DFT (PBE) predicts that B1 cesium chloride has an average volume per atom of 44.3 Å³ per atom. As measured, CsCl (Fm-3m) has a volume of 43.24 Å³/atom (diffraction).

PBE+rVV10L predicts that cubic copper (Cu) in Fm-3m, cubic (+1% uniaxial strain along [111]) has an average volume per atom of 11.9 Å³ per atom. Experimentally, unstrained Cu (Fm-3m) has a volume of 11.49 Å³/atom (180 K, diffraction).

MACE-MPA-0 (machine-learned potential) gives tetragonal ordered Sn0.5Si0.5O2 in I4_1md, tetragonal (+0.5% uniaxial strain along [001]) an E(ε) − E(0) of 0.337 meV atom⁻¹ and a stress along the uniaxial loading direction (positive for tension) of 2.071 GPa.

revTPSS gives HfSiO4 in Cmmm a calculated smallest direct gap of 1.951 eV.

TPSS predicts that tetragonal Sr2ZrSnO6 in I4/m, tetragonal (remark: doubtful: it includes the strain energy of another functional's geometry) has an E_form of -2.88 eV per atom.

DFT (PBE) gives trigonal ReSeTe in P-3m1, trigonal a density of states within about 0.2 eV of the Fermi energy of 0.747 states/eV per atom.

DFT (PBEsol) gives ζ-niobium(V) oxide (+1.6% uniaxial strain along [010], other dimensions held) a calculated band gap Eg of 2.58 eV. In experiments on unstrained Nb2O5 (amorphous), the band gap is 3.4 eV.

SevenNet-l3i5 (machine-learned potential) predicts that cubic lithia (Li2O) in Pn-3m, cubic has an average volume per atom of 12.4 Å³ per atom. In the lab, Li2O (Fm-3m) shows a volume of 8.22 Å³/atom (diffraction).

WC gives tetragonal PbCaRu2O6 in I-42m, tetragonal a density of states within about 0.2 eV of the Fermi energy of 0.560 states/eV per atom, a spin polarization around the Fermi energy of -35.51 % and a largest atomic spin magnetic moment of 0.888 Bohr magnetons.

GLLB-SC predicts that zinc blende cadmium telluride (+1.2% uniaxial strain along [110]) has a calculated smallest direct gap of 1.279 eV. In experiments on unstrained CdTe (sphalerite, F-43m), the band gap is 1.5 eV (at Γ).

r2SCAN meta-GGA gives tetragonal Sr2ZrVO6 in P4/mmm, tetragonal (remark: doubtful: it includes the strain energy of another functional's geometry) an E_form of -3.25 eV per atom.

DFT (PBE) predicts that trigonal MgCd3Zn2S6 in P3m1, trigonal has an E_form of -0.80 eV per atom.

PBE0@PBE gives monoclinic HfSi3O8 in P2/m, monoclinic a calculated smallest direct gap of 4.458 eV.

GFN1-xTB (tight binding) gives trigonal ordered Ga0.75Al0.25N in P3m1, trigonal (-2.25% uniaxial strain along [0001]) an average volume per atom of 12.7 Å³ per atom.

RPBE gives layered lithium niobite (-1% biaxial strain in the (0001) plane) a calculated smallest direct gap of 1.726 eV.

PBEsol+D3 gives triclinic LiAgCO3 in P1, triclinic (P1 order with 67% unlike pairs) (remark: doubtful: it relaxed to a cell whose proportions differ from the given one's by over 8%) an average volume per atom of 11.1 Å³ per atom.